Simulation summary

compound  space group  case  experimental value  functional  result
Mo2S3Te  Cm  -  -  r2SCAN+D3(BJ)  lattice constant a 13.17 Å; lattice constant b 3.260 Å; lattice constant c 11.20 Å; density 5.786 g/cm³; mean distance to the nearest neighbour 2.446 Å; β of the conventional cell 97.09 °
Al<sub>4</sub>PAs<sub>3</sub>  R3m, no. 160  substitutional Sn on the Al site (site 1 of 4), under +3% of biaxial strain in the (0001) plane ({111} on the underlying cubic axes), 1 in 16  -  DFT-PBEsol  lattice constant a 4.097 Å; lattice constant c 38.45 Å; mean distance from the doped site to its 4 nearest neighbours 2.620 Å; change in volume per atom 0.173 %
HfZr<sub>2</sub>TiO<sub>8</sub>  P-42m, no. 111  substitutional vanadium on the Zr site, 1 in 4  -  DFT-PBEsol  lattice constant a 4.987 Å; lattice constant c 5.053 Å; mean distance from the doped site to its 8 nearest neighbours 2.160 Å; change in volume per atom -1.974 %
alpha-silicon nitride  -  substitutional C on the N site (site 4 of 4), 1 in 16  -  DFT-PBE  lattice constant a 7.847 Å; lattice constant c 5.665 Å; mean distance from the doped site to its 3 nearest neighbours 1.820 Å; change in volume per atom 1.056 %
PdNiSi<sub>2</sub>  Pmn2<sub>1</sub>, no. 31  -  -  DFT-PBEsol  lattice constant a 3.396 Å; lattice constant b 5.363 Å; lattice constant c 5.823 Å; density 6.928 g/cm³; mean distance to the nearest neighbour 2.333 Å; shortest distance between two atoms 2.332 Å
β′-AuZn  -  -  a = 3.152 Å (CsCl type (B2))  DFT-r2SCAN  lattice constant a 3.151 Å
aluminum oxychloride  Pmmn, no. 59  -  a = 3.61, b = 3.62, c = 7.67 Å (diffraction, on the paper's own axes)  r2SCAN+D3(BJ)  lattice constant a 3.134 Å; lattice constant b 3.610 Å; lattice constant c 7.754 Å
Hf<sub>3</sub>Zr<sub>2</sub>C<sub>5</sub>  R-3m, no. 166  substitutional P on the C site (next to 6 Zr), 20% P  -  DFT-PBE  lattice constant a 3.361 Å; lattice constant c 42.17 Å; mean distance from the doped site to its 6 nearest neighbours 2.645 Å; change in volume per atom 7.834 %